With PBE, we obtain for TiNbMo2 (C2/m) (under +3% shear between [001] and [010]) (remark: without LO-TO splitting) a highest zone-center phonon frequency of 253 cm-1.
With LDA, we obtain for ordered Cd0.5Hg0.5S0.5Se0.5 (R3m) ([0001] axis strained uniaxially by +2.4%) (remark: without LO-TO splitting) a highest zone-center phonon frequency of 257 cm-1.
Calculations on ordered Mg0.5Zn0.5O (P-4m2) (+1% (001) biaxial strain) with PBE (remark: without LO-TO splitting) yield a highest zone-center phonon frequency of 515 cm-1.
With PBEsol, we obtain for Ge2Sb2SeTe4 (Cm) (remark: without LO-TO splitting) a highest zone-center phonon frequency of 155 cm-1.
With GFN1-xTB (tight binding), we obtain for germanium-III (remark: without LO-TO splitting) a highest zone-center phonon frequency of 216 cm-1. When Ge (diamond, Fd-3m) is measured, the highest zone-centre phonon is 300.7 cm⁻¹ (single crystal, 298 K, Raman scattering).
Calculations on AlN (P63/mmc) (-0.75% uniaxial strain along [11-20]) with MEAM (force field) (remark: without LO-TO splitting) yield a highest zone-center phonon frequency of 722 cm-1. In experiments on AlN (F-43m), the highest zone-centre phonon is 646 cm⁻¹ (film, infrared spectroscopic ellipsometry).
Calculations on GeSi2O6 (C2) (under +4.5% shear between [010] and [100]) with PBEsol (remark: without LO-TO splitting) yield a highest zone-center phonon frequency of 1091 cm-1.
Calculations on ordered Hg0.5Cd0.5Se (P3m1) (at 3 GPa) with PBE (remark: without LO-TO splitting) yield a highest zone-center phonon frequency of 188 cm-1.
With PET-OMat-S (machine-learned potential), we obtain for PtCuAl (P3m1) (remark: without LO-TO splitting) a highest zone-center phonon frequency of 333 cm-1.
Calculations on Ge2N2O (Cmc21) with PBE (remark: without LO-TO splitting) yield a highest zone-center phonon frequency of 858 cm-1.
With PET-MAD-S 1.6 (machine-learned potential), we obtain for alpha′-Ag3In (remark: without LO-TO splitting) a highest zone-center phonon frequency of 145 cm-1.
With PET-OMAD-S (machine-learned potential), we obtain for La2Ag3Cu3Al4 (Amm2) (remark: without LO-TO splitting) a highest zone-center phonon frequency of 366 cm-1.
With PW91, we obtain for zinc-blende hafnium carbide (remark: without LO-TO splitting) a highest zone-center phonon frequency of 542 cm-1.
With PBE+D3(BJ), we obtain for ZnSiN2 (R3m) (remark: without LO-TO splitting) a highest zone-center phonon frequency of 1007 cm-1.
With PBE, we obtain for ordered Ga0.5Al0.5As0.5Sb0.5 (R3m) (under biaxial strain of +1.6% in the (0001) plane, other dimensions fixed) (remark: without LO-TO splitting) a highest zone-center phonon frequency of 303 cm-1.
With SCAN, we obtain for CsNaSe (F-43m) (remark: without LO-TO splitting) a highest zone-center phonon frequency of 113 cm-1.
With vdW-DF-cx, we obtain for CaAuAs (P63/mmc) (-1% (10-10) biaxial strain) (remark: without LO-TO splitting) a highest zone-center phonon frequency of 233 cm-1.
With PBE, we obtain for a sheet of GeSSe (+1.5% biaxial strain in its plane) (remark: without LO-TO splitting) a highest zone-center phonon frequency of 354 cm-1.
Calculations on CaY (Pm-3m) (-2% uniaxial strain along [110]) with PET-MAD-S 1.6 (machine-learned potential) (remark: without LO-TO splitting) yield a highest zone-center phonon frequency of 178 cm-1.
With LDA, we obtain for cubic silver oxide (under biaxial strain of +1.6% in the (001) plane, other dimensions fixed) (remark: without LO-TO splitting) a highest zone-center phonon frequency of 569 cm-1. When unstrained Ag2O (Pn-3m) is measured, the highest zone-centre phonon is 540 cm⁻¹ (powder, 300 K, far-infrared absorption).
Calculations on a two-dimensional structure of PbHgSe2 (in-plane εxx = εyy = -0.75%) with PBEsol (remark: without LO-TO splitting) yield a highest zone-center phonon frequency of 172 cm-1.
Calculations on ordered Ba0.5Sr0.5TiO3 (Cm) (-1% (001) biaxial strain) with PBEsol (remark: without LO-TO splitting) yield a highest zone-center phonon frequency of 761 cm-1.
With PET-OMAD-S (machine-learned potential), we obtain for TiTaSi2 (Pmm2) (remark: doubtful: it relaxed to a cell whose proportions differ from the given one's by over 8%; without LO-TO splitting) a highest zone-center phonon frequency of 430 cm-1.
Calculations on BaMgGe (F-43m) with SevenNet-l3i5 (machine-learned potential) (remark: without LO-TO splitting) yield a highest zone-center phonon frequency of 175 cm-1.